Computed values

LC-ωPBE predicts that monoclinic MoBr3 (space group No. 12) (at the lattice parameters of MoCl3) has a theoretical band gap of 8.26 eV.
HSE06+D3 gives α-N (space group Pa-3) (at 3 GPa) a theoretical band gap of 8.97 eV. Experimentally, N2 (Pa-3) has an optical gap of 8.5 eV (film, 6 K, VUV absorption).